First-principles data

Task: estimate the DFT (PBEsol) result for a sheet of ZrTiS6.
Answer: conduction-band effective mass 0.55 m_e

Q: What does r²SCAN+rVV10 give for a (100) slab of CoNiSi4 in C2/m, monoclinic (12.3 Å film)?
A: The average DOS within approximately ±0.2 eV of the Fermi level is 0.239 states/eV per atom.

Q: What does MACE-MPA-0 (machine-learned potential) give for MgGe2O5 in P-1?
A: The incompressibility is 138 GPa.

Q: What does DFT (PBEsol) give for a (11-20) slab of S (sulfur) in Pm-3m, cubic (12.5 Å film)?
A: The average distance from each atom to its closest neighbor is 2.457 Å, the film thickness (nucleus to nucleus) is 10.46 Å and the closest atom–atom distance is 2.424 Å.

Task: estimate the SevenNet-l3i5 (machine-learned potential) result for a (10-10) slab of hcp scandium in P63/mmc, hexagonal (8.6 Å film).
Answer: surface energy 1.2 J/m2

Experimentally, bulk PbS (rocksalt, Fm-3m) has a smallest direct gap of 0.41 eV (300 K).
Q: What does PBE0@PBE give for the (001) surface of galena (PbS) in Fm-3m (6.0 Å film)?
A: The calculated direct gap Eg,dir is 2.958 eV.

Task: estimate the DFT (r2SCAN) result for v_Co⁰ in quaternary Heusler VFeCoAl (32-atom cell, from the pure elements) (remark: doubtful).
Answer: defect formation energy 1.2 eV

Q: What does DFT (PBE) give for CoNi4Al5 in P4/m?
A: The magnetic moment per atom is 0.0 μ_B/atom.

Task: estimate the PET-MAD-S 1.6+D3(BJ) (machine-learned potential) result for a sheet of rhombohedral Sb2Se3 in R-3m (3 layers).
Answer: cleaving energy 0.4 J/m2

Q: What does vdW-DF-cx give for rutile vanadium dioxide in P42/mnm, tetragonal?
A: The average DOS within approximately ±0.2 eV of the Fermi level is 0.492 states/eV per atom, the spin polarization near the Fermi level is 86.92 % and the largest single-site spin moment (m_max) is 0.993 Bohr magnetons.

Task: estimate the DFT (PBEsol) result for L12 Pd3Au.
Answer: mixing enthalpy (reference states: Au and Pd, both in space group Fm-3m) -27.48 meV per atom

Q: What does DFT (r2SCAN) give for O_i⁰ in In4NPAs2 in P1, triclinic (32-atom cell)?
A: The calculated E_gap (HOMO-LUMO) is 0.078 eV.

Task: estimate the DFT (PBE) result for V_N⁰ in Li2ZrN2 (lithium zirconium nitride) in P-3m1, trigonal (45-atom cell, from the pure elements).
Answer: defect formation energy 3.8 eV

Task: estimate the DFT (PBEsol) result for ordered NiP0.5As0.5 in P-6m2, hexagonal.
Answer: elastic stiffness constant C13 116.6 GPa, elastic stiffness constant C33 264.6 GPa, elastic stiffness constant C44 61.36 GPa, Hill-averaged Poisson ratio 0.349, aggregate compressional wave velocity VP 5.846 km/s and vt (polycrystal) 2.817 km/s

Task: estimate the r²SCAN+D3(BJ)-ATM result for Sb_Sn (next to 6 As) in ordered SnAs0.75P0.25 in Pm-3m, cubic (1 in 16).
Answer: average DOS within approximately ±0.4 eV of the Fermi level 0.318 states/eV per atom

Q: What does vdW-DF-C09 give for Pb substituting for Al in MoAlB in C2/c (1 in 10) (remark: doubtful: it includes the strain energy of another functional's geometry)?
A: The substitution energy is 3.3 eV.

Q: What does DFT (PBEsol) give for GaAlPSb in P3m1, trigonal?
A: The incompressibility is 62 GPa.

Task: estimate the DFT (r2SCAN) result for ordered Cs2Sb1.5As1.5 in Cm, monoclinic (remark: doubtful: it includes the strain energy of another functional's geometry).
Answer: formation enthalpy -0.5 eV per atom

Task: estimate the DFT (PBE) result for a (010) slab of ordered Hf0.5Zr0.5Si in P21/m, monoclinic (7.6 Å film).
Answer: surface energy 1.8 J/m2

In the lab, HfO2 (phase not stated) shows a smallest direct gap of 5.9 eV.
Task: estimate the HSE06@PBE result for HfO2 (hafnium oxide) in Pbca, orthorhombic.
Answer: calculated direct gap Eg,dir 5.785 eV

Q: What does DFT (PBEsol) give for Ag_Ru in B2 AlRu in Pm-3m, cubic (1 in 16)?
A: The a is 2.988 Å, the average distance from the impurity site to the 8 nearest atoms is 2.671 Å and the atomic volume change ΔΩ/Ω0 is 0.785 %.

Q: What does DFT (LDA) give for a (11-20) slab of Ge2SiC in P3m1, trigonal (8.8 Å film)?
A: The surface energy is 0.8 J/m2.

Task: estimate the PET-OMAD-S (machine-learned potential) result for a (11-20) slab of HgZnSeTe in R3m, rhombohedral (4.2 Å film).
Answer: surface energy 0.1 J/m2

Task: estimate the WC result for a (100) slab of CoNiGeSi in P21, monoclinic (4.6 Å film).
Answer: electron work function 4.6 eV

Q: What does DFT (LDA) give for a (10-10) slab of Ag2In3 in P-3m1, trigonal (12.2 Å film)?
A: The average DOS within approximately ±0.2 eV of the Fermi level is 0.477 states/eV per atom.

Task: estimate the MACE-MPA-0+D3(BJ) (machine-learned potential) result for Hf2N2O in Cm.
Answer: volume 12 Å3/atom

Q: What does PW91 give for a neutral Ge interstitial in alpha-GeTe in R3m (under -1.6% of biaxial strain in the (0001) plane, 32-atom cell, Te-rich) (remark: doubtful: it includes the strain energy of another functional's geometry)?
A: The defect formation energy is 3.3 eV.

Task: estimate the DFT (LDA) result for a 2D slab of Hf2TiS6 in C2/m, monoclinic (2 layers).
Answer: electron affinity χ 5.9 eV

Task: estimate the DFT (r2SCAN) result for the (11-20) surface of In2Ga2As3Sb in R3m (4.2 Å film).
Answer: calculated direct gap Eg,dir 1.842 eV

Q: What does SevenNet-0 (machine-learned potential) give for Zn4SO3 in P-43m, cubic?
A: The incompressibility is 104 GPa.

Q: What does DFT (PBE) give for a (001) slab of α-molybdenum disilicide in I4/mmm, tetragonal (7.9 Å film)?
A: The average DOS within approximately ±0.2 eV of the Fermi level is 0.512 states/eV per atom.

In experiments on BaZrS3 (Pnma), the band gap is 1.94 eV (powder).
Q: What does DFT (PBEsol) give for BaZrS3 (barium zirconium sulfide) in P3m1, trigonal?
A: The calculated energy gap is 1.2 eV.